We ran PBEsol on the (001) surface of Co2PdNi6 (space group C2/m) (7.1 Å film) and found that its E$_{vac}$ − E$_F$ is 4.64 eV.

When Sr$_2$AgBi(110) surface (space group No. 225) (11.2 Å thick film) is calculated with r²SCAN, the ionisation energy is 2.97 eV.

When Sn3Si8C3 (space group Cm) is calculated with PBEsol, the density of states N(E) averaged over approximately E$_F$ ± 0.4 eV is 0.201 states/eV per atom.

We ran BEEF-vdW on neutral interstitial indium in La$_9$In$_3$O$_2$ (space group No. 164) (28-atom host supercell, chemical potentials taken from the elemental phases) (remark: doubtful: it includes the strain energy of another functional's geometry) and found that its defect formation energy is 2.13 eV.

We ran HSE06 on Y$_3$Ag$_2$In(101) surface (space group No. 123) (13.7 Å thick film) and found that its density of states N(E) averaged over approximately E$_F$ ± 0.2 eV is 0.568 states/eV per atom.

We ran PBEsol on gamma-Ni$_2$SiO$_4$ and found that its largest single-site spin moment (m$_{max}$) is 1.577 μ_B. As measured, Ni2SiO4 (Pnma) has an ordered moment of 2.03 μB (for Ni, 2 K, neutron powder diffraction).

When a substitutional strontium impurity at the ruthenium site in C54 RuAl$_2$ (1 out of 8) is calculated with PBEsol (remark: doubtful), the total spin moment m$_s$ of the cell is 0.179 μ_B and the largest single-site spin moment (m$_{max}$) is 0.015 μ_B.

We ran PBEsol on Sc$_2$CoGa(110) surface (space group No. 225) (6.8 Å thick film) (remark: not the ground state) and found that its mean nearest-neighbour (NN) spacing is 2.680 Å, its vertical distance between the film's topmost and bottommost nuclei is 4.687 Å and its smallest interatomic separation is 2.482 Å.

When a substitutional lanthanum impurity at the barium site in Ba$_3$Cr$_2$S$_6$ (space group No. 167) (1 out of 12) is calculated with BEEF-vdW (remark: not the ground state; doubtful: it includes the strain energy of another functional's geometry), the ΔE$_{sub}$ is -0.45 eV.

When MnCo2Sn (space group P4/mmm) is calculated with r2SCAN+rVV10, the density of states N(E) averaged over approximately E$_F$ ± 0.4 eV is 0.699 states/eV per atom, the spin polarization around the Fermi energy is -7.18 % and the largest single-site spin moment (m$_{max}$) is 3.455 μ_B. When MnCo2Sn (L2_1, Fm-3m) is measured, the ordered moment is 3.6 μB (for Mn).

When Sr$_4$YTe$_5$(110) surface (space group No. 87) (7.2 Å thick film) is calculated with r²SCAN, the mean nearest-neighbour (NN) spacing is 3.187 Å, the vertical distance between the film's topmost and bottommost nuclei is 5.708 Å and the smallest interatomic separation is 3.148 Å.

When Cs$_2$K$_2$CdP$_2$ (space group No. 166) is calculated with r²SCAN, the calculated max. energy gap near E$_F$ is 1.031 eV and the calculated HOMO-LUMO energy gap ΔE$_{HL}$ is 1.031 eV.